Calculated properties

DFT-r2SCAN predicts that CoS (cobalt(II) sulfide) in P4/nmm, #129 has a D(E) averaged from about 0.4 eV below to about 0.4 eV above E_F of 0.614 states/eV per atom, a spin polarization P close to the Fermi level of 37.40 % and a max. atomic spin moment m_s of 0.539 μ_B.

DFT-PBEsol gives AlIn3P2AsSb in P1 a volume per atom of 26.7 Å³ per atom.

In the lab, SiS2 (I-42d) at ambient pressure shows a volume of 21.34 Å³/atom (diffraction). DFT-PBEsol predicts that SiS₂ (silicon disulfide) in P3₂21, #154 (at 3 GPa) has a volume per atom of 19.5 Å³ per atom.

DFT-HSE06 gives LiInRuH₆ in P312, #149 a calculated min. direct gap of 3.199 eV.

PET-MAD-S 1.6 (machine-learned potential) predicts that MgAg2SnSe4 in P-42m has a volume per atom of 27.3 Å³ per atom.

DFT-HSE06 predicts that TaNi₂Si₂ in I4/mmm, #139 (on the lattice of HfNi2Si2) has a D(E) averaged from about 0.2 eV below to about 0.2 eV above E_F of 0.294 states/eV per atom.

r²SCAN+D3(BJ) gives GaClBr2 in P1 (on the lattice of InClBr2) (remark: without LO-TO splitting) a highest optical phonon frequency at Γ of 265 cm^-1.

MACE-MPA-0 (machine-learned potential) gives CuAlTe2 in R3m a modulus of rigidity (Hill average) of 17.79 GPa, a Young's modulus (Voigt–Reuss–Hill average) of 47.38 GPa, a second-order elastic constant C11 of 78.09 GPa, a second-order elastic constant C12 of 39.31 GPa, a second-order elastic constant C13 of 27.51 GPa and a second-order elastic constant C33 of 78.26 GPa.